Q: What does PBEsol give for cubic Co2NiAl in Fm-3m (uniaxial strain ∥ [111]: +0.8%)?
A: The V/N is 10.9 A^3/atom.

Q: What does PBEsol give for orthorhombic ordered AgTe0.5S0.5 in Cmc21?
A: The V/N is 23.6 A^3/atom.

Q: What does PBEsol give for monoclinic Ru4Rh2NiAl7 in C2/m (under an applied pressure of 9 GPa)?
A: The V/N is 12.4 A^3/atom.

Task: estimate the r2SCAN result for orthorhombic ZnSnAs2 in Ama2.
Answer: V/N 25.3 A^3/atom
Measurements on ZnSnAs2 (I-42d) find a volume of 25.04 Å³/atom (diffraction).

Task: estimate the rev-vdW-DF2 result for NbS2 in P-6m2.
Answer: V/N 19.0 A^3/atom

Q: What does PBEsol give for orthorhombic PbZn3S2Se2 in Pmm2?
A: The V/N is 23.9 A^3/atom.

Q: What does PET-OMAD-S (machine-learned potential) give for cubic CdSe in F-43m?
A: The V/N is 28.1 A^3/atom.
Experiment gives CdSe (P63mc) a volume of 28.05 Å³/atom (diffraction).

Q: What does r²SCAN+D3(BJ) give for monoclinic C24F16N2 in P21/c?
A: The V/N is 11.7 A^3/atom.

Task: estimate the PET-MAD-S 1.6 (machine-learned potential) result for MgAl2GeN4 in I-42m.
Answer: V/N 11.1 A^3/atom

Q: What does r2SCAN give for tetragonal BaCo2As2 in I4/mmm?
A: The V/N is 19.3 A^3/atom.

Q: What does PBEsol give for hexagonal ordered CsZnSb0.5P0.5 in P-6m2 (P-6m2-type order, 50% pairs of dissimilar atoms)?
A: The V/N is 31.4 A^3/atom.

Q: What does r2SCAN give for cubic PdCo4Ag in F-43m?
A: The V/N is 12.8 A^3/atom.